When orthorhombic YRu$_2$P$_2$ in Fmmm, #69 is calculated with PET-OMat-S (machine-learned potential), the V/N is 15.7 Å³ per atom. We ran r²SCAN on tetragonal Cu$_2$AlBS$_4$ in I-4, #82 (biaxially strained by +0.8% in the (001) plane) and found that its V/N is 16.3 Å³ per atom. When HfPb2 in P21/m is calculated with r²SCAN, the V/N is 25.0 Å³ per atom. We ran PBEsol on Mg2CdHgZn2Te6 in P2 (-1.2% biaxial strain in the (001) plane) and found that its V/N is 27.9 Å³ per atom. In experiments on NO2 (P21/c) at ambient pressure, the volume is 13.54 Å³/atom (228 K, diffraction). We ran LDA on triclinic NO$_2$ in P-1, #2 (pressure: 4 GPa) and found that its V/N is 9.7 Å³ per atom. When Ti4AuGaC2 in P-6m2 is calculated with r²SCAN, the V/N is 13.7 Å³ per atom. Measurements on VPt3 (I4/mmm) find a volume of 14.36 Å³/atom (diffraction). When D022 VPt$_3$ in I4/mmm, #139 is calculated with PBEsol, the V/N is 14.4 Å³ per atom. When tetragonal SrAl$_3$Si in I4mm, #107 is calculated with LAK, the V/N is 21.1 Å³ per atom.